Calculated properties

- Al3Cu2 (space group P-3m1), biaxially strained by +1% in the (0001) plane: WC calculated band gap 0.00 eV
- W2GeSi (space group P-6m2): WC calculated band gap 0.00 eV
- B2PSb (space group R3m), uniaxially strained by -3% along [0001]: PBE+D3 calculated band gap 0.43 eV
- hcp Li (space group P63/mmc): revPBE+D3(BJ) calculated band gap 0.00 eV; vs measured: Li (bcc, Im-3m): band gap = 0 eV (a metal, no gap)
- rock-salt CaS (space group Fm-3m), +2.4% (001) biaxial strain, out-of-plane dimension fixed: PBE+D3(BJ) calculated band gap 2.41 eV; vs measured: unstrained CaS (Fm-3m): band gap = 4.4 eV
- ZnTe: PBEsol calculated band gap 1.24 eV; vs measured: band gap = 2.28 eV (cubic, 300 K, direct)
- fluorite-type CoSi2 (space group Fm-3m), -3% uniaxial strain along [001], other dimensions held: PBEsol calculated band gap 0.00 eV
- WGeC2 (space group P3m1): PBEsol calculated band gap 0.00 eV
- cubic BN, uniaxially strained by +3% along [110]: GW (G0W0@PBE) calculated band gap 5.58 eV; vs measured: unstrained BN (cubic, F-43m): band gap = 6.0 eV
- In2GaP2As (space group I-4m2): HSE06@PBE calculated band gap 1.13 eV
- InSc2N3 (space group I4/mmm), +1.5% (001) biaxial strain, out-of-plane dimension fixed: LDA calculated band gap 0.48 eV
- wurtzite AlN (space group P63mc), at 4.5 GPa: PBE+D3(BJ) calculated band gap 4.36 eV; vs measured: AlN (2H, P63mc) at ambient pressure: band gap = 6.2 eV (300 K)
- rutile ZnF2 (space group P4_2/mnm), biaxially strained by +3% in the (001) plane: PBEsol+D3 calculated band gap 3.87 eV; vs measured: unstrained ZnF2 (P42/mnm): band gap = 7.0 eV
- rock-salt BaSe, uniaxially strained by -1% along [110]: PBEsol+SOC calculated band gap 1.60 eV; vs measured: unstrained BaSe (Fm-3m): band gap = 3.7 eV
- IrAg (space group P4/mmm): LDA calculated band gap 0.00 eV
- TiPbO3 (space group P4mm), biaxially strained by +1% in the (001) plane: GW (G0W0@PBE) calculated band gap 3.40 eV
- Li2O (space group Fm-3m), +0.75% [001]/[110] shear strain: GW (G0W0@PBE) calculated band gap 7.33 eV; vs measured: unstrained Li2O (Fm-3m): band gap = 8.0 eV
- Na2Rb (space group P-3m1): LDA calculated band gap 0.00 eV
- MgO, +3% [110]/[001] shear strain: PBE0@PBE calculated band gap 7.03 eV; vs measured: unstrained MgO (Fm-3m): band gap = 7.83 eV
- cubic CeO2, under 10 GPa pressure: r2SCAN calculated band gap 2.33 eV; vs measured: CeO2 (Fm-3m) at ambient pressure: band gap = 3.2 eV (bulk)
- CdCl2 (space group R-3m), +2.4% biaxial strain in the (0001) plane, other dimensions held: PBE+D3(BJ) calculated band gap 3.32 eV; vs measured: unstrained CdCl2 (R-3m): band gap = 6.4 eV (single crystal, near-normal-incidence reflectance)
- ZnO: PBEsol calculated band gap 0.68 eV; vs measured: band gap = 3.2 eV (bulk)
- NbNaS2 (space group P6_3/mmc): GW (G0W0@PBE) calculated band gap 0.99 eV
- rock-salt CaSe (space group Fm-3m), at 6 GPa: r2SCAN calculated band gap 2.29 eV; vs measured: CaSe (NaCl type, Fm-3m) at ambient pressure: band gap = 3.85 eV (single crystal, 2 K, indirect, X conduction band to Γ valence band)